Calculated properties

crystal; symmetry; case; experimental value; method; remark; result
Se4 V1 Zr1; -; nanosheet; -; revPBE; -; "DOS near E_F (about ±0.2 eV) 0.554 states/eV per atom; spin polarization ratio near the Fermi energy 82.65 %; maximum spin magnetic moment on a single atom 1.504 Bohr magnetons"
cubic Al1 Mn1; #221; -; Al1 Mn1 (τ, P4/mmm): ordered moment 1.94 μB (for Mn); MS2; -; "DOS near E_F (about ±0.2 eV) 0.762 states/eV per atom; ⟨v_F⟩ 3.351 10⁵ m/s; spin polarization ratio near the Fermi energy -86.91 %; maximum spin magnetic moment on a single atom 1.876 Bohr magnetons"
tetragonal Nb1 Ru2 Ti1; #123; -; -; PBE; -; "DOS near E_F (about ±0.2 eV) 0.817 states/eV per atom; ⟨v_F⟩ 3.355 10⁵ m/s"
Ga4S3Se3; P2/m; -; -; revPBE+D3(BJ); doubtful; DOS near E_F (about ±0.2 eV) 0.158 states/eV per atom
tetragonal Cu1 Gd1 In1 O4; #107; -; -; PBEsol; doubtful; "DOS near E_F (about ±0.2 eV) 0.105 states/eV per atom; spin polarization ratio near the Fermi energy 4.16 %"
Ni; Im-3m; -; Ni (Fm-3m): ordered moment 0.6 μB (for Ni, reduced to saturation at 0 K); PBE; -; "DOS near E_F (about ±0.2 eV) 1.637 states/eV per atom; ⟨v_F⟩ 2.694 10⁵ m/s; spin polarization ratio near the Fermi energy -68.69 %; maximum spin magnetic moment on a single atom 0.613 Bohr magnetons"
monoclinic Ir1 Ni3 Si4; #6; -; -; TPSS; -; DOS near E_F (about ±0.2 eV) 0.272 states/eV per atom
monoclinic Cu5 Ni1; #12; under biaxial strain of -0.75% in the (001) plane; -; PBE; -; DOS near E_F (about ±0.2 eV) 0.409 states/eV per atom
orthorhombic C1 Pb1 Sn1 Ti1; #25; at a pressure of 3 GPa; -; r2SCAN; -; DOS near E_F (about ±0.2 eV) 0.518 states/eV per atom
FeB-type TiSi; #62; [010] axis strained uniaxially by +3%; -; LDA; -; DOS near E_F (about ±0.2 eV) 0.314 states/eV per atom
cubic In1 Pt1; #221; at the lattice parameters of InRh; -; PW91; -; "DOS near E_F (about ±0.2 eV) 0.353 states/eV per atom; ⟨v_F⟩ 10.23 10⁵ m/s"
RhAl3; R-3m; -; -; PBEsol; -; "DOS near E_F (about ±0.2 eV) 0.455 states/eV per atom; ⟨v_F⟩ 5.975 10⁵ m/s"